How well do first-principles methods describe C8H16Cl2CuHg2N8 (P-1)?

### Volume
| source | value | notes |
|---|---|---|
| measured | 12.41 Å³/atom | 293 K, diffraction |
| r2SCAN+rVV10 | 11.63 Å³/atom | calculated |